Compound & Symmetry & System & Theory & Volume [Å³/atom] & observed \\
\hline
monoclinic AgAsO$_{3}$ & C2/m & - & SevenNet-0 (machine-learned potential) & 12.8 & AgAsO3 (Pca21): volume = 13.57 Å³/atom (diffraction) \\
cubic RuTeTi & F$\bar{4}$3m & - & GGA-PBEsol & 18.7 & - \\
Cd2HfSnO6 & R3 & -1.5% biaxial strain in the (0001) plane & r²SCAN & 12.4 & - \\
tetragonal La$_{5}$NaS$_{8}$ & I$\bar{4}$ & - & r²SCAN & 24.0 & - \\
Cd3ZnTe2S2 & Pmm2 & - & Stillinger-Weber (force field) & 27.7 & - \\
ScLiS2 & R-3m & - & PET-OMAD-S (machine-learned potential) & 22.0 & - \\
rhombohedral Al$_{4}$AsGa$_{2}$Sb$_{5}$ & R3 & - & LDA & 27.0 & - \\
tetragonal AgCuGeTe$_{4}$Zn & I$\bar{4}$ & - & HSE & 29.1 & - \\
orthorhombic Cs$_{3}$Po$_{2}$Se$_{2}$Ta & Fmm2 & - & r²SCAN & 47.3 & - \\
triclinic B$_{3}$KS$_{5}$ & P1 & -2.4% axial strain in the [010] direction & r2SCAN+D3(BJ) & 19.8 & - \\
trigonal C$_{2}$Ge$_{2}$TiV$_{3}$ & P3m1 & - & GGA-PBEsol & 11.9 & - \\
orthorhombic Ge$_{5}$PbSi$_{2}$ & Pmm2 & - & HSE & 24.0 & - \\
CaCrMnP2 & I-4m2 & +1.5% biaxial strain in the (100) plane & GGA-PBEsol & 15.0 & - \\
1T-TaTe$_{2}$ & P$\bar{3}$m1 & - & rev-vdW-DF2 & 28.0 & TaTe2 (C2/m): volume = 26.32 Å³/atom (diffraction) \\
trigonal ordered Cd$_{0.875}$Zn$_{0.125}$Se & P3m1 & - & r²SCAN & 28.1 & - \\
tetragonal BLiO$_{2}$ & - & - & r²SCAN & 7.1 & BLiO2 (P21/c): volume = 9.26 Å³/atom (diffraction) \\